DFT-PBEsol predicts that VZrN2 in R-3m, #166 has a volume per atom of 10.1 Å3/atom.
DFT-PBE predicts that Ni2YB2C(100) in I4/mmm, #139 (thickness t = 5.3 Å) has an electron work function of 3.76 eV.
DFT-PBEsol gives Pb2MgCa2Sr(100) in Pmn2_1, #31 (thickness t = 7.6 Å) (remark: doubtful: it includes the strain energy of another functional's geometry) a surface formation energy of 0.70 J/m².
DFT-PBE predicts that a neutral Nb-on-Te antisite defect (Nb_Te) (next to 3 W) in WNbTe4 in P-6m2, #187 (24-atom supercell, referenced to the pure elements) (remark: doubtful: it includes the strain energy of another functional's geometry) has an E_form of 2.48 eV.
DFT-PBE gives Se substituting for S in S in P3221 (1 in 27) a substitutional energy of 0.08 eV.
DFT (LDA) gives YLuLa2O6 in Pm, #6 an effective mass of electrons of 1.26 mₑ.
DFT-PBEsol predicts that ordered WGe0.5Si0.5(11-20) in P-6m2, #187 (thickness t = 6.3 Å) has a surface formation energy of 1.84 J/m².
DFT (LDA) gives WMoTa4C2N4 in Cm, #8 a mean density of states in a window of roughly ±0.4 eV centred on EF of 0.187 states/eV per atom.
DFT-PBE gives a neutral Ru-on-Ta antisite defect (Ru_Ta) in Ru3Ta in Pm-3m, #221 (cell size N_atoms = 32) a mean outward displacement of first-shell atoms from the defect site of -0.057 Å and a maximum atomic displacement in the host lattice of 0.057 Å.
DFT-PBEsol gives a neutral Sn-on-Si antisite defect (Sn_Si) in SnSi2 in I4/mmm, #139 (27-atom supercell, Sn-rich conditions) an E_form of 0.49 eV.
DFT-PBE gives the (010) surface of BaAg2SnSe4 in I222 (11.6 Å film) a surface formation energy of 0.15 J/m².
DFT-PBEsol predicts that a Si-for-Al substitution (Si_Al) in ordered In0.5Al0.5Bi in P-4m2, #115 (1 in every 8 substituted) has a unit-cell parameter a of 4.617 Å, a cell length c of 6.559 Å, a ⟨d⟩ from the doped site to its 4 NNs of 2.731 Å and a per-atom volume change ΔV/V0 of 0.178 %.
WC predicts that Te substituting for P in MoP in P3m1 (under -0.8% of biaxial strain in the (0001) plane, 1 in 18) (remark: doubtful: it includes the strain energy of another functional's geometry) has a substitutional energy of 3.37 eV.
As measured, bulk BaSe (NaCl type, Fm-3m) has a smallest direct gap of 3.66 eV (single crystal, 2 K, direct gap at X point). GLLB-SC predicts that the (001) surface of rock-salt BaSe in Fm-3m (16.4 Å film) has a calculated direct gap Eg,dir of 3.935 eV.
In experiments on FeLaSi (P4/nmm), the work function is 3.2 eV (powder). vdW-DF-C09 gives FeLaSi(100) in P4/nmm, #129 (thickness t = 8.1 Å) an electron work function of 2.98 eV.
MACE-MPA-0 (machine-learned potential) gives a 2D sheet of NbO2 in P6_3/mmc, #194 (1L) (remark: doubtful: it includes the strain energy of another functional's geometry) an E_f of -2.34 eV atom⁻¹.
PET-OMAD-S (machine-learned potential) predicts that Li4Zn3CdAs4 in P-43m has a bulk modulus B0 of 56 GPa.
In experiments on undoped SiC (beta, F-43m), the band gap is 2.4 eV. DFT-HSE06 gives a P-for-C substitution (P_C) in 3C-SiC (x_P = 6.25%) a calculated largest gap near EF of 1.494 eV and a calculated HOMO-LUMO gap of 0.000 eV.
DFT-PBEsol gives a neutral Co vacancy in Fe2CoMn2 in I4mm (25-atom cell) a mean outward displacement of first-shell atoms from the defect site of -0.096 Å and a maximum atomic displacement in the host lattice of 0.100 Å.
PBE0@PBE predicts that a neutral vacant O site (Vac_O) (site 2 of 6) in BiNb2TaO10 in Amm2, #38 (cell size N_atoms = 28) has a calculated largest gap near EF of 3.626 eV and a calculated HOMO-LUMO gap of 3.626 eV.
DFT-PBEsol predicts that a neutral V vacancy in VNiSi in F-43m (24-atom cell) has a mean outward displacement of first-shell atoms from the defect site of 0.067 Å and a maximum atomic displacement in the host lattice of 0.067 Å.
DFT-PBEsol predicts that CrTi2N3(10-10) in P-3m1, #164 (thickness t = 7.7 Å) has a calculated VBM–CBM gap of 0.00 eV.
DFT-PBE predicts that a neutral vacant Nb site (Vac_Nb) in NbTa2N3 in Pmc2_1, #26 (cell size N_atoms = 24) has a mean density of states in a window of roughly ±0.4 eV centred on EF of 0.249 states/eV per atom.
RPBE predicts that MgCd2HgTe4 in Cm has a calculated largest gap near EF of 0.779 eV and a calculated HOMO-LUMO gap of 0.779 eV.
DFT-PBE gives AlGa3P2As2 in Fmm2 an E_f of -0.42 eV atom⁻¹.
PET-OMAD-S (machine-learned potential) gives Zr3C2 in R-3c a bulk modulus B0 of 163 GPa.
PBE+D3(BJ) predicts that Se2S7 in P1, #1 (remark: doubtful) has a harmonic average of the effective mass of holes over crystal directions of 0.585 mₑ.
Measurements on ZnSe (F-43m) find an electron affinity of 3.9 eV. rev-vdW-DF2 gives wurtzite ZnSe(10-10) in P6_3mc, #186 (thickness t = 13.8 Å) an EA of 4.19 eV.
DFT-PBE predicts that CeRuPO in P4/nmm has a mean density of states in a window of roughly ±0.4 eV centred on EF of 1.136 states/eV per atom, a spin polarization near EF of 43.95 % and a maximum local spin moment of 0.399 μB.
DFT-PBE gives a neutral Sb-on-Ga antisite defect (Sb_Ga) in GaSb (cell size N_atoms = 32) (remark: doubtful) a total spin moment per cell of 0.499 μB and a maximum local spin moment of 0.039 μB.
DFT-PBE predicts that AlZn2Ni3 in P4/mmm, #123 has an elastic constant C33 of 157.4 GPa and an elastic constant C44 of 112.2 GPa.
DFT-PBE gives a neutral vacant O site (Vac_O) (site 2 of 3) in Re2PbO6 in R-3m, #166 (cell size N_atoms = 27) a mean density of states in a window of roughly ±0.4 eV centred on EF of 0.460 states/eV per atom.